Computed values

Within r²SCAN0, monoclinic WO₂ (space group No. 14) is found to have a formation energy of -2.02 eV/atom. In the lab, WO2 (P21/c) shows a formation enthalpy of -570 kJ/mol (298 K).
Within HSEsol, beryl (Be₃Al₂Si₆O₁₈) is found to have a volume of 11.5 Å³/atom. When Be3Al2Si6O18 (P6/mcc) is measured, the volume is 11.64 Å³/atom (diffraction).
Within r2SCAN, cubic CdF₂ is found to have a cohesive energy of 3.44 eV per atom. Measurements on it find a cohesive energy of 229.8 kcal/mol.
tetragonal Heusler Rh₂FeSn was studied in vdW-DF-cx, where its volume equals 14.7 Å³/atom.
zinc-blende InAs (space group F-43m) (on the r2SCAN+rVV10 structure) was studied in RPA, where its formation energy equals -0.31 eV/atom. Measurements on it find a formation enthalpy of -58.6 kJ/mol, or -0.304 eV/atom (298 K).
Within r²SCAN+D3, Bi₂ZnB₂O₇ (space group No. 32) is found to have an isotropic shear modulus of 49.8 GPa, an isotropic Young's modulus of 130 GPa, an isotropic Poisson's ratio of 0.303, an elastic constant C11 of 180 GPa, an elastic constant C12 of 72.1 GPa and an elastic constant C13 of 77.9 GPa.
orthorhombic Ag₈SiS₆ was studied in BLYP (remark: it relaxed far from the starting structure), where its lattice constant a equals 15.586 Å, its lattice constant b equals 7.868 Å and its lattice constant c equals 11.092 Å. When it is measured, a = 15.058, b = 7.436, c = 10.541 Å (298 K, powder XRD, on the paper's own axes).
RbCoF₃ (space group No. 221) was studied in revPBE, where its highest phonon at Γ with LO-TO splitting equals 381 cm⁻¹.
Within r2SCAN, SrSn₂Se₄ (space group No. 43) (remark: it relaxed far from the starting structure) is found to have a volume of 31.2 Å³/atom. When it is measured, the volume is 28.99 Å³/atom (293 K, diffraction).
NaInTe2 (space group I4/mcm) was studied in optB86b-vdW, where its volume equals 30.8 Å³/atom. Experimentally, it has a volume of 31.53 Å³/atom (diffraction).
C15 ZrZn₂ (space group No. 227) was studied in HSEsol, where its spin moment of Zr equals 0.66 μB.
Within r²SCAN+D3, Cs₂CrO₄ (space group No. 62) is found to have a lattice constant a of 8.398 Å, a lattice constant b of 6.256 Å and a lattice constant c of 11.134 Å. When Cs2CrO4 (Pnma) is measured, a = 8.363, b = 6.226, c = 11.135 Å (diffraction, on the paper's own axes).
MgB4 (space group Pnma) was studied in r2SCAN, where its cohesive energy equals 5.47 eV per atom.
Within optB88-vdW, Cs4Ge(P2Se6)2 (space group Pca21) is found to have a calculated least direct gap of 1.04 eV.
hexagonal TiB₂ was studied in HSE06, where its lattice constant a equals 3.018 Å and its lattice constant c equals 3.186 Å. In the lab, TiB2 (P6/mmm) shows a = 3.03, c = 3.229 Å (hexagonal).
corundum-type Mg₄Ta₂O₉ was studied in revPBE+D3, where its formation energy equals -2.81 eV/atom.